orthorhombic K2 P2 Pd1 (Cmcm, No. 63) by r²SCAN+rVV10 → compression modulus 28 GPa
tetragonal ordered AgIn0.5Al0.5Se2 (I-4, No. 82) by r²SCAN+rVV10 → r2SCAN phonon thermal conductivity in the a direction at 300 K from Boltzmann transport theory 0.54 W/mK, phonon thermal conductivity along b at 300 K from r²SCAN Boltzmann transport calculations 0.54 W/mK, c-axis κ_lat at 300 K from first-principles Boltzmann transport (r²SCAN) 0.44 W/mK, phonon MFP at 50% of cumulative κ_L at 300 K from the Boltzmann transport equation with r2SCAN 3.9 nm, Tr(κ_L)/3 of the isotopically pure material at 300 K (BTE, r2SCAN functional) 0.51 W/mK, Γ_4ph/Γ_total of heat-carrying phonons at 300 K (r2SCAN, BTE) 38.1 %
orthorhombic Ca1 Li1 N1 (Pnma, No. 62) by hybrid DFT (HSE06) → calculated band gap 2.40 eV
orthorhombic YScO3 (yttrium scandate) (Pnma, No. 62) by r²SCAN, harmonic → r2SCAN frequency of the lowest optical mode at Γ (negative values denote imaginary frequencies) 96 cm-1, r2SCAN maximum zone-center phonon frequency without the nonanalytic correction 666 cm-1, lowest phonon frequency at cell-doubling wave vectors from r2SCAN (negative values denote imaginary modes) 43 cm-1, most negative vibrational frequency with the r2SCAN meta-GGA (0 if all frequencies are real) 0 cm-1, maximum phonon wavenumber at the r2SCAN level 705 cm-1, centre of gravity of the r²SCAN vibrational density of states 340 cm-1
monoclinic B2 Rb2 Se7 (C2/c, No. 15) by DFT (r2SCAN) → net magnetic moment μ 0.00 μ_B/atom
monoclinic Be2 Te3 Zn1 (Cc, No. 9) by Boltzmann equation in r²SCAN+rVV10 → proportion of κ_L due to wave-like phonon tunnelling at 300 K (Boltzmann equation, r2SCAN) 0.55 %, κ_L,max/κ_L,min (r2SCAN+vdW, 300 K) 1.17, smallest principal value of the lattice thermal conductivity tensor at 300 K from r²SCAN with van der Waals interactions 16.7 W/mK, mode-averaged phonon linewidth normalized by frequency at 300 K in r2SCAN with van der Waals corrections 0.5 %, lattice thermal conductivity (κ_xx + κ_yy + κ_zz)/3 at 300 K (r2SCAN, BTE) 18.23 W/mK
Li2LaGa4 (R-3m) by DFT (r2SCAN) → intrinsic London penetration depth from r²SCAN, with any correction for spin-orbit coupling 59 nm, ξ_0 (clean limit, r2SCAN + any SOC correction) 7584 nm, electron–phonon coupling constant times mean square phonon energy 89.4 meV², α²F-weighted log-average phonon energy from r2SCAN, including any correction for SOC 11.0 meV
hexagonal Pd1 Sb2 Y2 (P6_3mc, No. 186) by r²SCAN+rVV10 → modulus of rigidity 42 GPa, Young's modulus 107 GPa
LuCo3Be2 (P6/mmm), (30-31) surface by DFT (PBEsol) → surface energy 2.56 J m-2
karrooite (magnesium dititanate) (Cmcm, No. 63) by r²SCAN+rVV10 → ΔE_f -3.32 eV atom⁻¹; vs expt.: formation enthalpy -2509 kJ/mol, or -3.251 eV/atom (298 K, NIST-JANAF thermochemical tables)
cubic NiO (nickel oxide) (Fm-3m, No. 225), temperature: 300, grain: 50, mass of: O, mass: 58.7 by Boltzmann equation in r²SCAN+U, with O's mass set to 58.7 (remark: without scattering by spins) → b-axis κ_L at 300 K (r2SCAN+U, phonon BTE, one element's mass altered) 45.29 W/mK, phonon thermal conductivity in the c direction at 300 K from the BTE with r2SCAN+U force constants and an artificial mass for one element 45.29 W/mK, mean LTC at 300 K and 50 nm grain size from BTE calculations in r2SCAN with a Hubbard U correction after changing one element's atomic mass 25.29 W/mK
cubic Os1 Sn1 (P2_13, No. 198), temperature: 300, mass of: Os, mass: 101.1 by Boltzmann equation in r²SCAN, with Os's mass set to 101.1 → κ_l,avg (300 K, BTE, r2SCAN, mass of one element modified) 4.43 W/mK, largest principal value of the r2SCAN BTE lattice thermal conductivity tensor at 300 K with the mass of one element artificially altered 4.43 W/mK, κ_lat along the lowest-conductivity axis (T = 300 K, BTE, r²SCAN, mass of one atomic species changed) 4.43 W/mK, lattice thermal conductivity anisotropy κ_max/κ_min at 300 K with one element's mass changed (BTE, r2SCAN) 1.00, mean phonon thermal conductivity of the isotopically pure crystal at 300 K from the Boltzmann transport equation in r2SCAN, with the mass of one element altered 4.48 W/mK, average phonon linewidth-to-frequency ratio at 300 K from the r2SCAN Boltzmann transport equation with the mass of one element modified 1.20 %
orthorhombic Al1 Cs1 O4 Ti1 (Imm2, No. 44) by MPB, on r²SCAN with the gap of HSE06 → lower wavelength bound of a waveguide's anomalous-dispersion regime 726 nm
warwickite-type MgScO(BO3), (210) slab by DFT (r2SCAN) → ionization energy 6.47 eV
monoclinic Bi1 O6 Sb1 W1 (C2, No. 5) by hybrid DFT (HSE06) → calculated smallest direct gap 3.61 eV, calculated density 7.84 g cm⁻³, energy relative to competing phases 12 meV atom⁻¹
TlBiTe2 (R-3m) by DFT (r2SCAN) → ΔE_f -0.36 eV atom⁻¹
hexagonal gadolinium indate by harmonic phonons (r²SCAN, with PBEsol's Born charges) → r2SCAN frequency of the lowest optical mode at Γ (negative values denote imaginary frequencies) 64 cm-1, r2SCAN maximum zone-center phonon frequency without the nonanalytic correction 634 cm-1, lowest phonon frequency at cell-doubling wave vectors from r2SCAN (negative values denote imaginary modes) 39 cm-1, most negative vibrational frequency with the r2SCAN meta-GGA (0 if all frequencies are real) 0 cm-1, maximum phonon wavenumber at the r2SCAN level 637 cm-1, centre of gravity of the r²SCAN vibrational density of states 306 cm-1; vs expt.: highest zone-centre phonon 607 cm⁻¹ (powder, Raman scattering)
rhombohedral antimony by r²SCAN+D4, with independent particles → extinction coefficient κ of the film at a wavelength of 193 nm 1.87, n (film, λ = 193 nm) 0.75
orthorhombic Hf2 N4 Zr1 (Pnma, No. 62) by r²SCAN+rVV10 → net magnetic moment μ 0.00 μ_B/atom
orthorhombic Ca5 F22 Zr3 (P2_12_12, No. 18) by Meep, on r²SCAN with the gap of HSE06 → zone efficiency of a planar lens at 365 nm 19.4 %
rhombohedral Ga1 P1 S1 Zn1 (R3m, No. 160) by r²SCAN+rVV10 → mean atomic volume 19.8 Å³/atom
tetragonal Hg1 Zr1 (P4/mmm, No. 123) by DFT (r2SCAN) → mean atomic volume 21.4 Å³/atom; vs expt.: volume 20.65 Å³/atom (diffraction)
tetragonal Be2 Cu1 Ga1 Te4 (I-4, No. 82), temperature: 300 by Boltzmann equation in r²SCAN → lattice thermal conductivity (κ_xx + κ_yy + κ_zz)/3 at 300 K (r2SCAN, BTE) 17.75 W/mK, minimum over directions of the r2SCAN lattice thermal conductivity (LTC) at 300 K 16.9 W/mK, r2SCAN Boltzmann-transport lattice thermal conductivity anisotropy (highest/lowest direction) at 300 K 1.07, ⟨Γ/ω⟩ (phonon BTE, r2SCAN, 300 K) 0.70 %, proportion of κ_L due to wave-like phonon tunnelling at 300 K (Boltzmann equation, r2SCAN) 0.29 %
tetragonal Hf2 La2 O5 S2 (I4/mmm, No. 139) by r²SCAN with independent particles and HSE06's gap, at long wavelengths → static birefringence Δn (IPA) 0.014, independent-particle refractive index in the long-wavelength limit 2.18